DFT results

[PET-OMat-S (machine-learned potential)] TaWCo6 (No. 187), +0.75% (11-20) biaxial strain: strain energy = 1.833 meV per atom, ⟨σ∥⟩ (tension positive) = 3.306 GPa
[PBE] hcp Ag (P63/mmc), +1.5% biaxial strain in the (0001) plane: a = 2.977 angstrom, cell length c = 4.747 angstrom, D_calc = 9.831 g/cm³, nearest-neighbor distance averaged over all atoms = 2.930 angstrom, minimum first-shell distance around Ag = 2.930 angstrom, first-shell Ag bond distance (max.) = 2.977 angstrom [experiment: unstrained Ag (Fm-3m): density 10.492 g/cm³ (293 K, annealed); unstrained Ag (P63/mmc): a = 2.93, c = 4.79 Å (diffraction)]
[PET-MAD-S 1.6 (machine-learned potential)] Pt6Si5 (No. 11): atomic volume = 15.4 Å3/atom
[r2SCAN] Ba3Nb2CrO9 (No. 164): largest local spin magnetic moment μ_spin = 2.650 μ_B
[HSE06] zirconium diselenide (No. 164) (remark: doubtful: the step to a band edge, which was taken from another method's bands, may not hold here): calculated lowest direct bandgap = 1.660 eV [experiment: smallest direct gap 1.61 eV]
[PBE] TaSn (No. 194): N(E) within ~0.2 eV of EF = 1.015 states/eV per atom
[LDA] Mo3Ru3Al5 (No. 8), +1.2% (001) biaxial strain: atomic volume = 14.4 Å3/atom
[SevenNet-0 (machine-learned potential)] lanthanum aluminate (No. 140): atomic volume = 11.1 Å3/atom [experiment: LaAlO3 (Pm-3m): volume 11.08 Å³/atom (diffraction)]
[PBE] yttrium nickel borocarbide (No. 139), P = 3 GPa: a = 3.527 angstrom, cell length c = 10.34 angstrom, D_calc = 6.193 g/cm³, nearest-neighbor distance averaged over all atoms = 1.853 angstrom, minimum first-shell distance around B = 1.491 angstrom, first-shell B bond distance (max.) = 1.491 angstrom [experiment: YNi2B2C (I4/mmm) at ambient pressure: a = 3.533 Å (diffraction)]
[HSE06] luzonite AlGa3As4: calculated lowest direct bandgap = 1.674 eV [experiment: Ga0.75Al0.25As (alloy, F-43m): band gap 1.81 eV (film, 300 K, direct, reflectivity)]
[PET-OMat-S (machine-learned potential)] silicon carbide (No. 166): lowest optical-branch frequency at the BZ center (negative for an imaginary mode) = 237.4 cm-1
[MACE-MPA-0+D3(BJ) (machine-learned potential)] ZrCl4 (P2/c): atomic volume = 28.4 Å3/atom [experiment: volume 27.82 Å³/atom (diffraction)]
[r2SCAN+rVV10] Sn4GeSi7 (No. 8), +2% [010] uniaxial strain: calculated energy gap = 0.00 eV
[HSE06] Cd5S4Te (No. 119): calculated lowest direct bandgap = 1.489 eV [experiment: CdS0.8Te0.2 (alloy, wurtzite, P63mc): optical gap 2.0 eV (film, direct allowed transition, optical transmission)]
[HSE06] double perovskite Ba2MgMoO6: calculated energy gap = 3.42 eV [experiment: band gap 2.7 eV (powder, diffuse reflectance)]
[PET-OMAD-S (machine-learned potential)] ScIn2GaN4 (Cm), at 7.5 GPa: atomic volume = 13.4 Å3/atom
[r2SCANh] NiCdTi2O6 (No. 146): largest local spin magnetic moment μ_spin = 1.708 μ_B
[MS2] wurtzite AlN (P63mc), +0.5% biaxial strain in the (10-10) plane: electron band mass = 0.29 m0
[PBEsol] LiLaV2O7 (I-4m2), +1% uniaxial strain along [110] (remark: doubtful: the gap is so narrow that the bands may be inverted): direction-averaged hole mass mh (harmonic mean) = 1.377 m0
[GFN1-xTB (tight binding)] SiSn (P3m1): atomic volume = 27.2 Å3/atom
[MEAM (force field)] fcc nickel, +1.5% (001) biaxial strain: strain energy = 3.593 meV per atom, ⟨σ∥⟩ (tension positive) = 3.553 GPa
[LDA] RuCoNi2Si8 (No. 99), -1.5% (100) biaxial strain: N(E) within ~0.4 eV of EF = 0.285 states/eV per atom
[TPSS] BaCo2As2 (No. 139), P = 20 GPa: N(E) within ~0.2 eV of EF = 0.660 states/eV per atom
[WC] IrPt2NiGe2 (P-4m2): N(E) within ~0.2 eV of EF = 0.384 states/eV per atom
[PBE] RbCuMnN2 (No. 115), P = 4.5 GPa: N(E) within ~0.2 eV of EF = 0.427 states/eV per atom, spin polarization near the Fermi level = 71.14 %, largest local spin magnetic moment μ_spin = 2.557 μ_B
[GW (G₀W₀@PBE)] ScIn2GaO6 (No. 146): calculated lowest direct bandgap = 4.032 eV
[PBE+D3(BJ)] VSSe (No. 186): calculated energy gap = 0.00 eV
[SevenNet-0+D3(BJ) (machine-learned potential)] Zr3GeO8 (No. 115): atomic volume = 11.1 Å3/atom [experiment: Zr3GeO8 (I-42m): volume 10.91 Å³/atom (diffraction)]
[r2SCAN] stannite Cu2HgGeS4 (No. 121), +1% (001) biaxial strain: strain perpendicular to the (001) plane = -1.361 %
[PBEsol] PtNi3SiGe3 (No. 6), -1.6% (001) biaxial strain: atomic volume = 13.4 Å3/atom
[PBE0@PBE] Hf3SnS8 (No. 164), +2% (0001) biaxial strain: calculated energy gap = 2.44 eV
[PET-MAD-S 1.6+D3(BJ) (machine-learned potential)] InB2AlP4 (No. 38), under uniaxial strain of +2% in the [001] direction, other dimensions fixed (remark: without LO-TO splitting): maximum zone-center phonon frequency (no LO-TO splitting) = 670 cm-1